Computed values

CaHfPt2 [#38] was studied in PET-OMAD-S (machine-learned potential) (remark: without LO-TO splitting), where its maximum zone-center phonon frequency (no LO-TO splitting) equals 251 cm-1.
Sn [#194] was studied in GFN1-xTB (tight binding) (remark: without LO-TO splitting), where its maximum zone-center phonon frequency (no LO-TO splitting) equals 221 cm-1. Experiment gives Sn (β-Sn, I41/amd) a highest zone-centre phonon of 126.6 cm⁻¹ (Γ5 mode, zero-pressure value of fit to pressure data, Raman spectroscopy).
C15 Fe2Zr was studied in DFT-PBEsol (remark: without LO-TO splitting), where its maximum zone-center phonon frequency (no LO-TO splitting) equals 347 cm-1.
Within PET-MAD-S 1.6 (machine-learned potential), AlGaPb6Zr10 [#162] (remark: without LO-TO splitting) is found to have a maximum zone-center phonon frequency (no LO-TO splitting) of 328 cm-1.
Al2NP [#115] was studied in DFT (LDA) (remark: without LO-TO splitting), where its maximum zone-center phonon frequency (no LO-TO splitting) equals 546 cm-1.
GaN6Sc5 [#187] was studied in DFT-PBEsol (remark: without LO-TO splitting), where its maximum zone-center phonon frequency (no LO-TO splitting) equals 684 cm-1.
Ge2O6ScTa [#38] was studied in MACE-MPA-0 (machine-learned potential) (remark: without LO-TO splitting), where its maximum zone-center phonon frequency (no LO-TO splitting) equals 668 cm-1.
AuNiSn8 [#21] was studied in SevenNet-l3i5 (machine-learned potential) (remark: without LO-TO splitting), where its maximum zone-center phonon frequency (no LO-TO splitting) equals 130 cm-1.
Within DFT-PBEsol, MgSe2Sn [#166] (remark: without LO-TO splitting) is found to have a maximum zone-center phonon frequency (no LO-TO splitting) of 226 cm-1.
Within EAM (force field), CoFe2Ni [#187] (remark: without LO-TO splitting) is found to have a maximum zone-center phonon frequency (no LO-TO splitting) of 292 cm-1.
Within SevenNet-l3i5 (machine-learned potential), ZnGeN2 [R3m] (+0.75% shear strain between [11-20] and [1-100]) (remark: without LO-TO splitting) is found to have a maximum zone-center phonon frequency (no LO-TO splitting) of 755 cm-1. In the lab, unstrained ZnGeN2 (Pna21) shows a highest zone-centre phonon of 785.9 cm⁻¹ (single crystal, polarized micro-Raman).
Within PET-OMat-S (machine-learned potential), Ga2InN3 [#156] (remark: without LO-TO splitting) is found to have a maximum zone-center phonon frequency (no LO-TO splitting) of 666 cm-1.
cubic perovskite O3SrTi was studied in rev-vdW-DF2 (remark: without LO-TO splitting), where its maximum zone-center phonon frequency (no LO-TO splitting) equals 508 cm-1. When it is measured, the highest zone-centre phonon is 546 cm⁻¹ (cubic perovskite, earlier experimental reports).
Within PET-OMat-S+D3(BJ) (machine-learned potential), TaNbBi2 [C2] (remark: without LO-TO splitting) is found to have a maximum zone-center phonon frequency (no LO-TO splitting) of 221 cm-1.
Ca2NH [P-3m1] was studied in DFT-PBEsol (remark: without LO-TO splitting), where its maximum zone-center phonon frequency (no LO-TO splitting) equals 760 cm-1.
MgS3TeZn3 [#156] was studied in MACE-MPA-0 (machine-learned potential) (remark: without LO-TO splitting), where its maximum zone-center phonon frequency (no LO-TO splitting) equals 333 cm-1.
α-quartz O2Si [#154] (+1% uniaxial strain along [1-100]) was studied in DFT-PBE (remark: without LO-TO splitting), where its maximum zone-center phonon frequency (no LO-TO splitting) equals 1131 cm-1. Experiment gives unstrained O2Si (P3221) a highest zone-centre phonon of 1157 cm⁻¹ (1.5 K, infrared reflectivity fit).
Within PET-OMat-S (machine-learned potential), GeSi2 [#74] (remark: without LO-TO splitting) is found to have a maximum zone-center phonon frequency (no LO-TO splitting) of 489 cm-1.
hcp Ag [P63/mmc] (+2.4% biaxial strain in the (10-10) plane) was studied in PET-OMat-S (machine-learned potential) (remark: without LO-TO splitting), where its maximum zone-center phonon frequency (no LO-TO splitting) equals 139 cm-1.
Within PET-OMat-S (machine-learned potential), O2TiW [#174] (remark: without LO-TO splitting) is found to have a maximum zone-center phonon frequency (no LO-TO splitting) of 549 cm-1.
Within PBE+D3(BJ), BiSbSe3 [#12] (remark: without LO-TO splitting) is found to have a maximum zone-center phonon frequency (no LO-TO splitting) of 193 cm-1.
Within DFT-PBEsol, Na4PdPt [#166] (remark: without LO-TO splitting) is found to have a maximum zone-center phonon frequency (no LO-TO splitting) of 179 cm-1.
Within LAK, CaF2-type NiSi2 (remark: without LO-TO splitting) is found to have a maximum zone-center phonon frequency (no LO-TO splitting) of 341 cm-1.
Within DFT-PBEsol, TiFe [Pm-3m] (remark: without LO-TO splitting) is found to have a maximum zone-center phonon frequency (no LO-TO splitting) of 251 cm-1.
Within MACE-MPA-0 (machine-learned potential), Bi2LiNaO6 [#146] (remark: without LO-TO splitting) is found to have a maximum zone-center phonon frequency (no LO-TO splitting) of 561 cm-1.
Within DFT-PBEsol, NbP [#109] (-3% biaxial strain in the (110) plane, other dimensions held) (remark: without LO-TO splitting) is found to have a maximum zone-center phonon frequency (no LO-TO splitting) of 432 cm-1. As measured, unstrained NbP (non-centrosymmetric body-centred tetragonal (NbAs type), I41md) has a highest zone-centre phonon of 389.2 cm⁻¹ (single crystal, 300 K, polarized micro-Raman).
Within PET-OMat-S (machine-learned potential), CoGeNiSi [#6] (remark: without LO-TO splitting) is found to have a maximum zone-center phonon frequency (no LO-TO splitting) of 388 cm-1.
Within SevenNet-l3i5 (machine-learned potential), hcp Li (remark: without LO-TO splitting) is found to have a maximum zone-center phonon frequency (no LO-TO splitting) of 269 cm-1.
NbO8TaZr2 [#115] was studied in MACE-MPA-0 (machine-learned potential) (remark: without LO-TO splitting), where its maximum zone-center phonon frequency (no LO-TO splitting) equals 582 cm-1.
CuO [P42/mmc] (+2.4% uniaxial strain along [001]) was studied in DFT-PBE (remark: without LO-TO splitting), where its maximum zone-center phonon frequency (no LO-TO splitting) equals 489 cm-1. Measurements on unstrained CuO (monoclinic tenorite, C2/c) find a highest zone-centre phonon of 633.5 cm⁻¹ (powder, in situ Raman).
KCaI3 [P4/mbm] was studied in PET-MAD-S 1.6 (machine-learned potential) (remark: without LO-TO splitting), where its maximum zone-center phonon frequency (no LO-TO splitting) equals 179 cm-1.
Within DFT-PBEsol, MgO6Sc2Zr [#123] (remark: without LO-TO splitting) is found to have a maximum zone-center phonon frequency (no LO-TO splitting) of 760 cm-1.